DFT results

| formula | symmetry | system | functional | remark | highest phonon wavenumber at q = 0 (without LO–TO splitting) [1/cm] | experiment |
|---|---|---|---|---|---|---|
| GaAs | P63mc | on the lattice of InAs | MACE-MPA-0 (machine-learned potential) | without LO-TO splitting | 186 | unstrained GaAs (F-43m): highest zone-centre phonon = 267.5 cm⁻¹ (zone-centre TO phonon) |
| tetragonal Ca₂FeNbO₆ | P4/mmm | - | MACE-MPA-0 (machine-learned potential) | without LO-TO splitting | 704 | - |